DFT results

compound & symmetry & system & theory & work function [eV] & measured \\
\hline
(001) ZnRuO$_4$ surface & P2/c, No. 13 & terminated by O over O & r2SCAN meta-GGA & 6.44 & - \\
Ba6Si2O & P21/c & (001) surface, ending in half a plane of O over 2 Ba & r2SCAN meta-GGA & 2.14 & - \\
LiRhIn2 & Fm-3m & (110) surface, ending in LiRhIn2 over LiRhIn2 & r2SCAN meta-GGA & 4.16 & - \\
(001) LaMoAsO surface & P4/nmm, No. 129 & terminated by La over 2 O & r2SCAN meta-GGA & 3.50 & - \\
(110) rutile-type CrO$_2$ surface & - & terminated by O over Cr$_2$O$_2$ & r2SCAN meta-GGA & 6.18 & - \\
ThCr2Si2-type TbIr2Si2 (001) surface & - & top layer Si, then 2 Ir & r2SCAN meta-GGA & 4.68 & - \\
BaSrAg2 & Amm2 & (011) surface, ending in Ba over Ag & r2SCAN meta-GGA & 2.13 & - \\
Cu2GaSe2S & Cc & (010) surface, ending in CuSe over CuSe & r2SCAN meta-GGA & 5.63 & - \\
ScRe2 & P63/mmc & (10-11) surface, ending in Re over ScRe & r2SCAN meta-GGA & 3.54 & - \\
(101) LaCu$_2$Ge$_2$ surface & I4/mmm, No. 139 & terminated by a half layer of La over Cu & r2SCAN meta-GGA & 2.88 & - \\
TiRh3 & Pm-3m & (111) surface, ending in TiRh3 over TiRh3 & r2SCAN meta-GGA & 4.64 & - \\
(100) half-Heusler NbCoSb surface & - & terminated by NbSb over Co & r2SCAN meta-GGA & 4.05 & - \\
(110) Mg surface & I4/mmm, No. 139 & terminated by Mg over Mg & r2SCAN meta-GGA & 3.82 & Mg (P63/mmc): work function = 3.66 eV \\
NpPt & Cmcm & (110) surface, ending in Np over Pt & r2SCAN meta-GGA & 2.43 & - \\
(100) WFe$_4$Pt surface & F$\bar{4}$3m, No. 216 & terminated by 2 Fe over W & r2SCAN meta-GGA & 4.26 & - \\
(110) Bi$_2$NiO$_6$ surface & P4$_2$/mnm, No. 136 & terminated by O over 2 O & r2SCAN meta-GGA & 6.53 & - \\
(001) BaCu$_5$AgP$_2$ surface & P4/mmm, No. 123 & terminated by a half layer of Ba over P & r2SCAN meta-GGA & 1.25 & - \\
(11$\bar{2}$1) Ti$_2$Ge surface & P$\bar{6}$2m, No. 189 & terminated by 2 Ge over 2 Ti & r2SCAN meta-GGA & 4.44 & - \\
(100) beta′-TaRu surface & - & terminated by a half layer of Ru over Ta & r2SCAN meta-GGA & 3.94 & - \\
antiperovskite Mn3NiN & Pm-3m & (100) surface, ending in MnNi over Mn2N & r2SCAN meta-GGA & 4.33 & - \\
(11$\bar{2}$0) Sr$_3$BiO$_6$ surface & R$\bar{3}$, No. 148 & terminated by O over 2 Sr & r2SCAN meta-GGA & 3.97 & - \\
(0001) UCr$_6$P$_4$ surface & P$\bar{6}$m2, No. 187 & terminated by Cr$_3$P$_3$ over UCr$_3$P & r2SCAN meta-GGA & 4.58 & - \\
(10$\bar{1}$0) ZnFeIrO$_6$ surface & P$\bar{3}$1c, No. 163 & terminated by FeO$_2$ (out of FeIrO$_4$) over IrO$_2$ (out of FeIrO$_4$) and Zn$_2$O$_4$ & r2SCAN meta-GGA & 6.18 & - \\
(0001) Hf$_2$MnFe$_3$ surface & R$\bar{3}$m, No. 166 & terminated by 3 Fe over Hf & r2SCAN meta-GGA & 4.28 & - \\